Calculated properties

DFT (PBEsol) run on GeO2 (space group C2/c) (remark: without LO-TO splitting) finished: ω_max(Γ) = 1041 1/cm [measured: GeO2 (rutile, P42/mnm): highest zone-centre phonon = 870 cm⁻¹ (single crystal, B2g, Raman)]
r²SCAN+D3(BJ) run on WMoS4 (space group P-6m2), ε = +1.5% along [0001], all other strain components zero (remark: without LO-TO splitting) finished: ω_max(Γ) = 473 1/cm
PBE+D3(BJ) run on Bi2Pd (space group I4/mmm) (remark: without LO-TO splitting) finished: ω_max(Γ) = 107 1/cm
PET-MAD-S 1.6+D3(BJ) (machine-learned potential) run on BaCaTi2O6 (space group P4/mmm), (001) biaxial strain, ε_∥ = +1.5%, ε_⊥ = 0 (remark: without LO-TO splitting) finished: ω_max(Γ) = 764 1/cm
DFT (PBE) run on ZnGeN2 (space group P3m1), constrained to the ZnSiN2 lattice (remark: without LO-TO splitting) finished: ω_max(Γ) = 837 1/cm [measured: unstrained ZnGeN2 (Pna21): highest zone-centre phonon = 785.9 cm⁻¹ (single crystal, polarized micro-Raman)]
PET-OMat-S (machine-learned potential) run on NiCu2 (space group Fm-3m) (remark: without LO-TO splitting) finished: ω_max(Γ) = 264 1/cm
DFT (PBE) run on rosiaite-type PbSb2O6 (remark: without LO-TO splitting) finished: ω_max(Γ) = 621 1/cm
DFT (PBE) run on HfZrO4 (space group P-421m) (remark: without LO-TO splitting) finished: ω_max(Γ) = 764 1/cm
SevenNet-l3i5 (machine-learned potential) run on β-CuCl, -0.5% (0001) biaxial strain (remark: without LO-TO splitting) finished: ω_max(Γ) = 237 1/cm [measured: unstrained CuCl (F-43m): highest zone-centre phonon = 173 cm⁻¹ (single crystal, 80 K, Raman)]
PET-OMAD-S (machine-learned potential) run on YIn5N6 (space group P2/m) (remark: without LO-TO splitting) finished: ω_max(Γ) = 561 1/cm
r2SCAN meta-GGA run on GaAlBN3 (space group P3m1) (remark: without LO-TO splitting) finished: ω_max(Γ) = 1091 1/cm
r2SCAN meta-GGA run on fluorite-type CoSi2 (space group Fm-3m), [111] axis strained uniaxially by +0.5% (remark: without LO-TO splitting) finished: ω_max(Γ) = 348 1/cm
MACE-MPA-0+D3(BJ) (machine-learned potential) run on CdI2-type HfSe2, +2% (0001) biaxial strain (remark: without LO-TO splitting) finished: ω_max(Γ) = 201 1/cm
MACE-MPA-0 (machine-learned potential) run on Ti4Cu5Ni (space group P4/mmm) (remark: without LO-TO splitting) finished: ω_max(Γ) = 238 1/cm
MACE-MPA-0 (machine-learned potential) run on Ni3Co4 (space group I4/mmm) (remark: without LO-TO splitting) finished: ω_max(Γ) = 251 1/cm
DFT (PBEsol) run on MoSiC2 (space group P3m1), +1% biaxial strain in the (10-10) plane (remark: without LO-TO splitting) finished: ω_max(Γ) = 770 1/cm
MACE-MPA-0 (machine-learned potential) run on rhombohedral BiAlO3 (space group R3c) (remark: without LO-TO splitting) finished: ω_max(Γ) = 680 1/cm
DFT (PBEsol) run on Cs2AgSbCl6 double perovskite (space group Fm-3m), +1.5% biaxial strain in the (001) plane (remark: without LO-TO splitting) finished: ω_max(Γ) = 265 1/cm [measured: unstrained Cs2AgSbCl6 (Fm-3m): highest zone-centre phonon = 288 cm⁻¹ (powder, Raman)]
PBE+D4 run on In4P2AsSb (space group P-4m2), at p = 4 GPa (remark: without LO-TO splitting) finished: ω_max(Γ) = 327 1/cm
PET-MAD-S 1.6 (machine-learned potential) run on ZnLiAl (space group P4mm) (remark: without LO-TO splitting) finished: ω_max(Γ) = 362 1/cm
PET-OMAD-S (machine-learned potential) run on LiBe2SnGe (space group P4/nmm) (remark: without LO-TO splitting) finished: ω_max(Γ) = 584 1/cm
DFT (PBEsol) run on LiH (space group Fm-3m) (remark: without LO-TO splitting) finished: ω_max(Γ) = 629 1/cm [measured: highest zone-centre phonon = 592.4 cm⁻¹]
DFT (PBE) run on Y2ScInN4 (space group R-3m) (remark: without LO-TO splitting) finished: ω_max(Γ) = 567 1/cm
DFT (PBE) run on ScAlN2 (space group P3m1) (remark: without LO-TO splitting) finished: ω_max(Γ) = 657 1/cm